YGa3O6 in R3, -1% biaxial strain in the (0001) plane | HSE06@PBE | calculated smallest direct gap: 4.535 eV
BaCaO6Zr2 in Cmcm | r²SCAN (remark: doubtful) | hole mass (harmonic mean over directions): 2.354 m_e
Al4AsSb3 in I-42m, +2.4% biaxial strain in the (001) plane | PBEsol | volume: 28.2 Å³/atom
ZrN in P63/mmc, +1% uniaxial strain along [0001] | TPSS (remark: doubtful) | mean Fermi velocity: 4.647 10⁵ m/s
H8NbSb in C2/m | r²SCAN | density of states within about 0.2 eV of the Fermi level: 0.192 states/eV per atom
Bi2GeSb2Se7 in P3m1 | r²SCAN (remark: doubtful: it includes the strain energy of another functional's geometry) | energy of formation: -0.31 eV/atom
Cl2CuLi in R-3m, at 12 GPa | PW91 | volume: 14.3 Å³/atom
zinc-blende CdO | PBE (remark: without LO-TO splitting) | top optical phonon: 312 cm-1; vs expt.: CdO (rocksalt, Fm-3m): highest zone-centre phonon 262 cm⁻¹ (infrared measurements)